DFT results

* Hf2TiCr2Ge3 (Cmcm, #63): PBE mean atomic volume 16.7 Å³ per atom
* MgCd3Te4 (P3m1): LDA mean atomic volume 33.0 Å³ per atom
* LiCuO2 (P3m1, #156): MACE-MPA-0 (machine-learned potential) mean atomic volume 9.9 Å³ per atom
* B4 MgO: PBEsol mean atomic volume 11.8 Å³ per atom [lab value: MgO (Fm-3m): volume = 9.35 Å³/atom (300 K, diffraction)]
* Ti4MoN5 (R-3m, #166), uniaxial [0001] strain of -3%: PBEsol mean atomic volume 9.3 Å³ per atom
* ordered In0.5Ga0.5Se (R3m, #160), under 2 GPa pressure: LDA mean atomic volume 24.4 Å³ per atom
* trigonal Te (P3221), +1% uniaxial strain along [1-100]: PBEsol+D3(BJ) mean atomic volume 31.0 Å³ per atom [lab value: unstrained Te (P3121): volume = 33.94 Å³/atom (diffraction)]
* LaYO3 (P3m1, #156), under 10 GPa pressure: SevenNet-0 (machine-learned potential) mean atomic volume 14.2 Å³ per atom
* ordered W0.5Mo0.5S2 (P-3m1, #164): MACE-MPA-0+D3(BJ) (machine-learned potential) mean atomic volume 17.9 Å³ per atom
* Sn2AsI (R-3m, #166), under 1.5 GPa pressure: LDA mean atomic volume 27.8 Å³ per atom
* TaC (P63/mmc, #194): rev-vdW-DF2 mean atomic volume 13.0 Å³ per atom [lab value: TaC (Fm-3m): volume = 11.04 Å³/atom (diffraction)]
* Sr2RuNbO6 (I4/m, #87), biaxial ε_∥ = +2.25%, (001) plane: PBE mean atomic volume 13.2 Å³ per atom
* In3Ga4AlAs8 (Pm, #6): PET-OMat-S (machine-learned potential) mean atomic volume 25.9 Å³ per atom
* ordered CdS0.25Se0.75 (P2/m, #10), under 6 GPa pressure: rev-vdW-DF2 mean atomic volume 20.9 Å³ per atom
* B2 MnPd (Pm-3m, #221): PW91 mean atomic volume 15.0 Å³ per atom [lab value: volume = 15.63 Å³/atom (diffraction)]
* MgZnPI (P3m1, #156), under 4 GPa pressure: PBEsol mean atomic volume 24.9 Å³ per atom